Calculated properties

At the DFT-PBE level, the chromium nickel telluride CrNiTe₂ [P3̄m1, No. 164] shows a calculated band gap Eg of 0.0 eV.

According to DFT-PBEsol, the indium gallium phosphide InGaP₂ [Cm, No. 8] (ε_[100] = +0.75%, uniaxial) has a calculated band gap Eg of 0.7 eV. In the lab, InGaP2 (phase not stated) shows a band gap of 1.83 eV (p-type).

At the SCAN level, PtPdSn₈ intermetallic [C222, No. 21] shows a calculated band gap Eg of 0.0 eV.

At the DFT-PBEsol level, wurtzite gallium phosphide shows a calculated band gap Eg of 1.3 eV. In the lab, GaP (P63mc) shows a band gap of 2.19 eV (nanostructure, film, 10 K, photoluminescence excitation).

At the DFT (r2SCAN) level, the barium hafnium lead oxide Ba₂HfPbO₆ [P4/mmm, No. 123] (ε_[001] = +1.2%, uniaxial) shows a calculated band gap Eg of 0.7 eV.

At the DFT (r2SCAN) level, Hf₂GeSiO₈ [C2/m, No. 12] shows a calculated band gap Eg of 2.3 eV.

At the DFT-PBE level, Sr2ZrMoO6 [P4/mmm] shows a calculated band gap Eg of 0.0 eV.

According to GW (G₀W₀@PBE), NaMgHBr₂ [Pmmm, No. 47] (at 1 GPa) has a calculated band gap Eg of 5.8 eV.